Calculated properties

DFT-PBE predicts that the (11-20) surface of ScAlAs2 [R-3m] (5.7 Å film) has a D(E) averaged from about 0.2 eV below to about 0.2 eV above E$_F$ of 0.500 states/eV per atom. DFT-r2SCAN predicts that TaSTe [F$\bar{4}$3m] (remark: doubtful: it includes the strain energy of another functional's geometry) has a ΔH$_f$ of -0.77 eV atom⁻¹. SevenNet-l3i5 (machine-learned potential) predicts that the (11$\bar{2}$0) face of manganese nickel telluride MnNiTe$_2$ [R$\bar{3}$m] (7.6 Å thick) has a surface energy of 0.52 J/m^2. DFT-PBEsol predicts that Pt4Ni3 [Cm] has a ΔH$_f$ of -0.03 eV atom⁻¹. DFT-r2SCAN predicts that the (110) face of beta-gallium nitride (6.4 Å thick) has a CBM depth below vacuum of 4.17 eV. Experimentally, GaN (P63mc) has an electron affinity of 4.1 eV (n-type). revPBE gives the (0001) face of Co-Cu compound CoCu$_2$ [P$\bar{3}$m1] (6.3 Å thick) a D(E) averaged from about 0.2 eV below to about 0.2 eV above E$_F$ of 1.115 states/eV per atom, a spin polarization P close to the Fermi level of -69.39 % and a largest single-site spin moment (m$_{max}$) of 1.628 Bohr magnetons. DFT (LDA) gives a neutral vacant aluminum site (Vac$_\text{Al}$) in beta-lithium aluminide [Fd$\bar{3}$m] (supercell size: 32 atoms, chemical potential limit: Al-rich) (remark: doubtful: it includes the strain energy of another functional's geometry) an E$_{form}$ of 0.93 eV. DFT-PBEsol gives the (001) surface of ZrSi2 [Cmcm] (3.7 Å film) a D(E) averaged from about 0.2 eV below to about 0.2 eV above E$_F$ of 0.544 states/eV per atom. DFT-PBE gives a neutral vacant zinc site (Vac$_\text{Zn}$) (site 2 of 5) in cadmium zinc oxide CdZn$_5$O$_6$ [P3m1] (36-atom supercell) (remark: doubtful: the moment doesn't fit the electron count, so bands are partly filled on this k-mesh) a net spin magnetization integrated over the cell of 1.708 Bohr magnetons and a largest single-site spin moment (m$_{max}$) of 0.273 Bohr magnetons. DFT-PBEsol predicts that the niobium tungsten sulfide NbWS$_4$ [Pm] has a D(E) averaged from about 0.4 eV below to about 0.4 eV above E$_F$ of 0.418 states/eV per atom. DFT-PBE gives the (11$\bar{2}$0) face of magnesium zinc oxide MgZnO$_2$ [P3m1] (8.2 Å thick) a calculated direct gap E$_g$,dir of 2.117 eV. Measurements on MgZnO2 (alloy, P63mc) find a band gap of 4.5 eV (film). HSE06@PBE gives Ga4InAlAs6(010) [Cm, monoclinic] (18.2-Å-thick slab) a CBM depth below vacuum of 3.92 eV. DFT-PBEsol predicts that aluminum incorporated on the manganese sublattice (Al$_\text{Mn}$) in manganese telluride (MnTe) [P6$_3$/mmc] (1 of 18 replaced) has a D(E) averaged from about 0.4 eV below to about 0.4 eV above E$_F$ of 0.427 states/eV per atom, a spin polarization P close to the Fermi level of -2.79 %, a net spin magnetization integrated over the cell of 5.189 Bohr magnetons and a largest single-site spin moment (m$_{max}$) of 3.906 Bohr magnetons. WC predicts that the (100) face of Ru-Cu-Al compound RuCuAl$_4$ [P4/nmm] (4.1 Å thick) has a vacuum work function of 4.25 eV. DFT-PBEsol predicts that Al$_3$GaPSb$_3$ [Cm] has a lowest ω$_{opt}$(Γ) (< 0 if imaginary) of 46.21 cm-1. DFT-PBEsol predicts that the manganese nickel palladium germanide Mn$_2$NiPd$_3$Ge$_3$ [Amm2] (remark: doubtful: the cell and its end members may not have kept one structure) has an alloy formation enthalpy from the P$\bar{6}$2m parent compounds MnPdGe and NiPdGe of 29.42 meV atom⁻¹. DFT (LDA) gives a neutral vacant molybdenum site (Vac$_\text{Mo}$) in a sheet of molybdenum ditelluride (MoTe$_2$) (36-atom supercell) a D(E) averaged from about 0.4 eV below to about 0.4 eV above E$_F$ of 0.395 states/eV per atom. DFT (LDA) gives a neutral vacant barium site (Vac$_\text{Ba}$) in cesium barium antimonide CsBaSb$_4$ [Pm] (36-atom supercell) a D(E) averaged from about 0.4 eV below to about 0.4 eV above E$_F$ of 0.412 states/eV per atom. PBE+D3(BJ) gives a sheet of SnPtS4 [P2/m] (3 layers) an ionization potential of 5.96 eV. PBEsol+D3(BJ) gives antimony incorporated on the tin sublattice (Sb$_\text{Sn}$) in 2H-tin disulfide [P$\bar{3}$m1] (1 of 9 replaced) (remark: doubtful) a net spin magnetization integrated over the cell of 0.466 Bohr magnetons and a largest single-site spin moment (m$_{max}$) of 0.061 Bohr magnetons. DFT-PBEsol gives Cd$_3$Zn$_2$S$_4$Te [I$\bar{4}$m2] a density of 5.015 g/cm^3, a ⟨d$_{NN}$⟩ of 2.450 Å, a unit-cell parameter a of 4.068 Å, a c of 28.97 Å, an average distance between Zn and its 4 nearest neighbours of 2.364 Å and an average distance between Cd and its 4 nearest neighbours of 2.598 Å. DFT-PBEsol gives the (001) surface of C49 TiSi2 [Cmcm] (3.6 Å film) a ⟨d$_{NN}$⟩ of 2.442 Å, a z$_{max}$ − z$_{min}$ of the slab's atomic positions of 1.970 Å and a minimum nearest-neighbour distance of 2.361 Å. DFT-PBEsol predicts that lithium incorporated on the mercury sublattice (Li$_\text{Hg}$) in HgGeN$_2$ [P3m1] (25% Li-doped) has a unit-cell parameter a of 3.199 Å, a c of 5.857 Å, a ⟨d⟩ from the doped site to its 4 NNs of 2.031 Å and a change in cell volume per atom of -5.433 %. DFT-PBEsol gives the (11$\bar{2}$0) face of hexagonal-diamond germanium [P6$_3$/mmc] (8.0 Å slab, dangling bonds saturated with H) a CBM depth below vacuum of 3.25 eV.